First-principles data

L10 FeNi (P4/mmm) / DFT (PBEsol) / average volume per atom: 11 Å^3/atom [lab value: volume 11.49 Å³/atom (diffraction)]
NaGa4 (I4/mmm), uniaxial strain ε = +1% along [001] / PET-OMat-S (machine-learned potential) / average volume per atom: 21 Å^3/atom [lab value: unstrained NaGa4 (I4/mmm): volume 19.96 Å³/atom (diffraction)]
Ge3Si2C (Cm) / PET-OMAD-S (machine-learned potential) / average volume per atom: 19 Å^3/atom
Sr2BiNbO6 (Amm2) / r2SCAN+rVV10 / average volume per atom: 22 Å^3/atom
GdNiIrGe2 (P4/nmm) / PBE+U / average volume per atom: 18 Å^3/atom
Sn2Si2CGe3 (R3m) / GFN1-xTB (tight binding) / average volume per atom: 22 Å^3/atom
Ga2InBN4 (Cm) / DFT (PBEsol) / average volume per atom: 11 Å^3/atom
HgZn5Se2Te4 (P3m1) / Stillinger-Weber (force field) / average volume per atom: 27 Å^3/atom
RhCo3 (Cmmm), +0.8% biaxial strain in the (010) plane / MACE-MPA-0 (machine-learned potential) / average volume per atom: 12 Å^3/atom
HfSnSi2O8 (P2) / r2SCAN meta-GGA / average volume per atom: 11 Å^3/atom
Ag3In3Sn2 (Pmm2) / DFT (PBEsol) / average volume per atom: 22 Å^3/atom
TaN (P63/mmc) / DFT (PBEsol) / average volume per atom: 11 Å^3/atom [lab value: volume 9.89 Å³/atom (diffraction)]
Ti3Nb2Ru5 (P2/m), uniaxial strain ε = +0.8% along [100] / r2SCAN meta-GGA / average volume per atom: 15 Å^3/atom
ZrOTe (F-43m) / r2SCAN meta-GGA / average volume per atom: 21 Å^3/atom
Sr2ZrTiO6 (Amm2) / DFT-LDA / average volume per atom: 13 Å^3/atom
wurtzite GaSb (P63mc), -1% uniaxial strain along [11-20] / DFT (PBEsol) / average volume per atom: 28 Å^3/atom
BaCaNb2O6 (P4/mmm) / DFT (PBE) / average volume per atom: 14 Å^3/atom
AgIn (P4/mmm), relaxed from Cmmm / r2SCAN meta-GGA / average volume per atom: 20 Å^3/atom
cubic perovskite BaRuO3 (Pm-3m) / PET-OMat-S (machine-learned potential) / average volume per atom: 13 Å^3/atom [lab value: BaRuO3 (R-3m): volume 13.78 Å³/atom (diffraction)]
Mo2N (dimolybdenum nitride) (R-3m), (0001) plane strained biaxially by -0.75% / DFT (PBE) / average volume per atom: 12 Å^3/atom [lab value: unstrained Mo2N (I41/amd): volume 11.76 Å³/atom (diffraction)]
PbSrSn2O6 (P4/mmm) / MACE-MPA-0 (machine-learned potential) / average volume per atom: 14 Å^3/atom
InAlO3 (R3c), (0001) plane strained biaxially by +2% / DFT (PBE) / average volume per atom: 11 Å^3/atom
Ta (tantalum metal) (Im-3m) / DFT (PBE) / average volume per atom: 18 Å^3/atom [lab value: volume 18.06 Å³/atom (diffraction)]
Sr2GaVO6 (Fm-3m) / DFT (PBE) / average volume per atom: 12 Å^3/atom